Simulation summary

Q: What does HSE06 hybrid DFT give for monoclinic Bi2PoS2 (space group #14)?
A: The computed lowest direct bandgap is 1.24 eV.

Q: What does r2SCAN meta-GGA give for Lu2PdZn (space group Fm-3m)?
A: The net magnetic moment μ is 0.00 μB/atom.

Task: estimate the r2SCAN+U+rVV10 result for hexagonal MoFeCl6 (space group #189).
Answer: formation energy -1.13 eV per atom

Q: What does r2SCAN meta-GGA give for rhombohedral PbCa2Cl6 (space group #166)?
A: The electronic part of the relative permittivity at the r²SCAN level is 3.06.

In experiments on Ir2S3 (Pbcn), the cohesive energy is 5.06 eV per atom. In experiments on Ir2S3 (orthorhombic, Pbcn), the density is 10.2 g/cm³ (298 K).
Task: estimate the r2SCAN meta-GGA result for orthorhombic Ir2S3 (space group #60) (spin-restricted).
Answer: ρ 10.10 g cm⁻³ and E_coh 5.13 eV per atom

Task: estimate the DFT (PBE) result for rhombohedral W3CdMgN6 (space group #146).
Answer: ρ 10.05 g cm⁻³, E_compound − E_competing phases 221 meV atom⁻¹, E_coh 5.68 eV per atom and electronic density of states at the Fermi level N(EF) 0.40 per eV per atom

Task: estimate the r2SCAN meta-GGA result for trigonal SnPd2Li2 (space group #164).
Answer: formation energy -0.44 eV per atom

Q: What does r2SCAN+rVV10 fit to orders, Monte Carlo give for MnBr2 (space group P-3m1) (transition: Curie)?
A: The Curie temperature from exchange parameters fitted to energies of magnetic configurations is 113 K.

Task: estimate the r2SCAN meta-GGA result for tetragonal NbN2 (space group #140).
Answer: ρ 7.37 g cm⁻³, E_compound − E_competing phases 415 meV atom⁻¹, E_coh 5.88 eV per atom and electronic density of states at the Fermi level N(EF) 0.24 per eV per atom

Task: estimate the PET-MAD result for ScPt2Ga (space group Cmcm) (temperature: 1200).
Answer: average linear CTE (300–1200 K, MD with a universal MLIP) 15.3 ×10⁻⁶ K⁻¹ and axial CTE anisotropy α_max − α_min (300–1200 K, universal MLIP MD) 16.2 ×10⁻⁶ K⁻¹

Q: What does r2SCAN meta-GGA give for rhombohedral AlLaH6 (space group #166)?
A: The ρ is 3.69 g cm⁻³, the E_compound − E_competing phases is -52 meV atom⁻¹ and the E_coh is 3.12 eV per atom.

Task: estimate the r2SCAN meta-GGA result for CaMn2Sn2 (space group I4/mmm).
Answer: ρ 5.43 g cm⁻³, E_compound − E_competing phases 12 meV atom⁻¹, E_coh 3.35 eV per atom and electronic density of states at the Fermi level N(EF) 0.26 per eV per atom

Q: What does r2SCAN meta-GGA give for rhombohedral BeSr2N2 (space group #166)?
A: The net magnetic moment μ is 0.00 μB/atom.

Q: What does r2SCAN+rVV10 give for orthorhombic La2LiKO4 (space group #26)?
A: The ρ is 4.84 g cm⁻³ and the E_coh is 5.69 eV per atom.

Q: What does DFT (PBEsol) give for tetragonal V3Ca2O5 (space group #77)?
A: The formation energy is -2.16 eV per atom.

Task: estimate the PBEsol+DMFT at 600 K result for orthorhombic Cu2BaO3 (space group #65) (double counting: following, kelvin: 600).
Answer: relative spectral weight of the magnetic ions at the poorer edge of that gap 66 %

Task: estimate the r2SCAN meta-GGA result for hexagonal NbSi2N4 (space group #194) (remark: the magnetic order is undecided).
Answer: net magnetic moment μ 0.14 μB/atom

Q: What does r2SCAN meta-GGA give for monoclinic LuBiB2O6 (space group #4)?
A: The net magnetic moment μ is 0.00 μB/atom.

Task: estimate the r2SCAN meta-GGA result for tetragonal VCu3O4 (space group #121).
Answer: ρ 5.53 g cm⁻³, E_compound − E_competing phases 53 meV atom⁻¹ and E_coh 4.81 eV per atom

Q: What does r2SCAN meta-GGA give for ε-InAu3?
A: The ρ is 15.92 g cm⁻³, the E_compound − E_competing phases is 1 meV atom⁻¹, the E_coh is 3.31 eV per atom and the electronic density of states at the Fermi level N(EF) is 0.31 per eV per atom.

Q: What does r2SCAN+U give for orthorhombic TcCrLiO4 (space group #36)?
A: The net magnetic moment μ is 0.00 μB/atom.

Experimentally, CoSb2O6 (P42/mnm) has an optical gap of 1.82 eV (powder, UV-visible spectroscopy).
Q: What does PBEsol+DMFT at 1200 K, paramagnetic give for trigonal CoSb2O6 (space group #162) (double counting: following, kelvin: 1200)?
A: The DMFT bandgap Eg in the PM phase is 2.1 eV, the max. long-lived local moment mz (DMFT, PM phase) is 2.9 Bohr magnetons and the maximum root-mean-square z component of the instantaneous local moment in DMFT is 2.93 Bohr magnetons.

Q: What does DFT (PBE) give for tetragonal ReCsF8 (space group #89)?
A: The cell volume per atom is 18.6 A^3/atom.

Task: estimate the r2SCAN+rVV10 result for hexagonal WSi4ON6 (space group #187).
Answer: formation energy -1.40 eV per atom